When Ga3As2Sb in P3m1, no. 156 is calculated with SevenNet-0 (machine-learned potential), the elastic constant C44 is 15.38 GPa, the Poisson's ratio (Hill average) is 0.324, the Vickers hardness (empirical estimate) is 2.823 GPa, the longitudinal speed of sound in a polycrystal is 3.721 km/s, the transverse speed of sound in a polycrystal is 1.899 km/s and the elastic Debye temperature is 214.8 K. When AgGd2Ge2 in P4/mbm is calculated with PET-OMat-S (machine-learned potential), the elastic constant C44 is 58.38 GPa, the Poisson's ratio (Hill average) is 0.268, the longitudinal speed of sound in a polycrystal is 3.783 km/s, the transverse speed of sound in a polycrystal is 2.130 km/s and the elastic Debye temperature is 249.7 K. We ran EAM (force field) on PtNi2Fe3 in P3m1, no. 156 and found that its elastic constant C44 is 54.27 GPa. We ran PET-OMat-S (machine-learned potential) on Co3In2 in R-3m, no. 166 and found that its elastic constant C44 is 31.68 GPa. When TiMoMn2 in Fm-3m, no. 225 is calculated with DFT (PBE), the elastic constant C44 is 82.35 GPa, the Poisson's ratio (Hill average) is 0.296, the longitudinal speed of sound in a polycrystal is 6.843 km/s, the transverse speed of sound in a polycrystal is 3.684 km/s and the elastic Debye temperature is 518.7 K. When 6H-SiC (initial symmetry P63mc) is calculated with MEAM (force field), the elastic constant C44 is 111.2 GPa, the energy relative to the wurtzite structure is -4.22 meV/atom, the Poisson's ratio (Hill average) is 0.254, the Vickers hardness (empirical estimate) is 20.38 GPa, the longitudinal speed of sound in a polycrystal is 11.29 km/s and the transverse speed of sound in a polycrystal is 6.479 km/s. When it is measured, the C44 is 169 GPa (6H, single crystal), the Poisson's ratio is 0.17 (6H), the Vickers hardness is 25 GPa (6H, approximate value, substrate in annealed joint) and the longitudinal speed of sound is 13.3 km/s (6H, 300 K, ultrasonic resonance). When SiC (phase not stated) is measured, the transverse speed of sound is 7.49 km/s. We ran SevenNet-l3i5 (machine-learned potential) on CaZn3O4 in P3m1, no. 156 and found that its elastic constant C44 is 12.28 GPa, its Poisson's ratio (Hill average) is 0.399, its longitudinal speed of sound in a polycrystal is 5.535 km/s, its transverse speed of sound in a polycrystal is 2.266 km/s and its elastic Debye temperature is 319.4 K. We ran DFT (PBEsol) on RuRhAl2 in Fm-3m, no. 225 and found that its elastic constant C44 is 125.4 GPa, its Poisson's ratio (Hill average) is 0.255, its longitudinal speed of sound in a polycrystal is 6.888 km/s, its transverse speed of sound in a polycrystal is 3.948 km/s and its elastic Debye temperature is 554.0 K. When LiBiO3 in R-3c, no. 167 is calculated with MACE-MPA-0 (machine-learned potential), the elastic constant C44 is 55.78 GPa, the Poisson's ratio (Hill average) is 0.292, the longitudinal speed of sound in a polycrystal is 4.955 km/s, the transverse speed of sound in a polycrystal is 2.683 km/s and the elastic Debye temperature is 384.2 K. We ran GFN1-xTB (tight binding) on CSi2 in P-3m1 (remark: doubtful: it relaxed to a cell whose proportions differ from the given one's by over 8%) and found that its elastic constant C44 is 60.64 GPa. When Hg3SSeTe in P3m1, no. 156 is calculated with PET-OMat-S+D3(BJ) (machine-learned potential), the elastic constant C44 is 10.19 GPa, the Poisson's ratio (Hill average) is 0.375, the longitudinal speed of sound in a polycrystal is 2.824 km/s, the transverse speed of sound in a polycrystal is 1.262 km/s and the elastic Debye temperature is 136.2 K. We ran DFT (PBEsol) on wurtzite InAs in P63mc (remark: doubtful) and found that its elastic constant C44 is 20.95 GPa, its Poisson's ratio (Hill average) is 0.312, its Vickers hardness (empirical estimate) is 3.690 GPa, its longitudinal speed of sound in a polycrystal is 3.989 km/s, its transverse speed of sound in a polycrystal is 2.086 km/s and its elastic Debye temperature is 228.7 K. As measured, InAs (F-43m) has a Poisson's ratio of 0.282 (isotropic average of measured elastic constants), a longitudinal speed of sound of 4.2 km/s, a transverse speed of sound of 2.35 km/s and a Debye temperature of 249 K (bulk value). As measured, InAs (sphalerite, F-43m) has a Vickers hardness of 3.3 GPa. When YSc2N3 in P-3m1 is calculated with DFT-LDA (remark: doubtful), the elastic constant C44 is 159.8 GPa, the Poisson's ratio (Hill average) is 0.202, the longitudinal speed of sound in a polycrystal is 8.996 km/s, the transverse speed of sound in a polycrystal is 5.497 km/s and the elastic Debye temperature is 791.2 K. When WTaCSi in R3m, no. 160 is calculated with MACE-MPA-0 (machine-learned potential), the elastic constant C44 is 39.68 GPa, the Poisson's ratio (Hill average) is 0.350, the longitudinal speed of sound in a polycrystal is 4.379 km/s, the transverse speed of sound in a polycrystal is 2.105 km/s and the elastic Debye temperature is 296.9 K. We ran MACE-MPA-0 (machine-learned potential) on Ga3AlN3Sb in P3m1, no. 156 (remark: doubtful: it relaxed to a cell whose proportions differ from the given one's by over 8%) and found that its elastic constant C44 is 27.98 GPa, its Poisson's ratio (Hill average) is 0.321, its longitudinal speed of sound in a polycrystal is 5.106 km/s, its transverse speed of sound in a polycrystal is 2.619 km/s and its elastic Debye temperature is 356.8 K. When trigonal Te is calculated with DFT-LDA, the elastic constant C44 is 60.85 GPa, the Poisson's ratio (Hill average) is 0.254, the longitudinal speed of sound in a polycrystal is 3.647 km/s, the transverse speed of sound in a polycrystal is 2.095 km/s and the elastic Debye temperature is 220.2 K. Measurements on it find a C44 of 30.94 GPa (trigonal, single crystal, 298 K), a Poisson's ratio of 0.33 (hexagonal), a longitudinal speed of sound of 2610 m/s, or 2.61 km/s, a transverse speed of sound of 1.41 km/s (polycrystal, 98% dense, ultrasonic pulse-echo) and a Debye temperature of 153 K (trigonal). When MoAg in P-6m2, no. 187 is calculated with EAM (force field), the elastic constant C44 is 31.58 GPa and the Poisson's ratio (Hill average) is 0.363. We ran DFT (PBEsol) on fcc Pd and found that its elastic constant C44 is 82.51 GPa, its Poisson's ratio (Hill average) is 0.371, its longitudinal speed of sound in a polycrystal is 4.845 km/s, its transverse speed of sound in a polycrystal is 2.192 km/s and its elastic Debye temperature is 300.2 K. When it is measured, the C44 is 71.2 GPa (0 K, low-temperature limit), the Poisson's ratio is 0.39 (fcc), the longitudinal speed of sound is 4.64 km/s (cubic, 0 K), the transverse speed of sound is 1900 m/s (fcc) and the Debye temperature is 274 K (low-temperature value). We ran CHGNet 0.3.0 (machine-learned potential) on Ti2RuFeO6 in R3, no. 146 and found that its elastic constant C44 is 14.24 GPa, its Poisson's ratio (Hill average) is 0.425, its longitudinal speed of sound in a polycrystal is 5.657 km/s, its transverse speed of sound in a polycrystal is 2.042 km/s and its elastic Debye temperature is 312.7 K. When PbZnS2 in R-3m, no. 166 is calculated with DFT (PBEsol), the elastic constant C44 is 30.71 GPa. When rock salt TiN in Fm-3m, no. 225 is calculated with LAK, the elastic constant C44 is 165.3 GPa, the Poisson's ratio (Hill average) is 0.223, the longitudinal speed of sound in a polycrystal is 10.01 km/s, the transverse speed of sound in a polycrystal is 5.977 km/s and the elastic Debye temperature is 921.6 K. Experimentally, it has a C44 of 170 GPa (cubic), a Poisson's ratio of 0.25, a longitudinal speed of sound of 9.4 km/s (Brillouin scattering), a transverse speed of sound of 5.72 km/s (Brillouin scattering) and a Debye temperature of 636 K (B1, calorimetric, computed per mole of metal atoms, not per mole of all atoms, low-temperature specific heat). When Li4PdCdGa2 in R3m, no. 160 is calculated with PET-OMAD-S (machine-learned potential), the elastic constant C44 is 23.37 GPa. When rhombohedral Sb2Se3 in R-3m is calculated with DFT-LDA, the elastic constant C44 is 36.80 GPa and the Poisson's ratio (Hill average) is 0.239. When hexagonal ZnS is calculated with SevenNet-0 (machine-learned potential), the elastic constant C44 is 26.81 GPa. Experiment gives it a C44 of 28.6 GPa.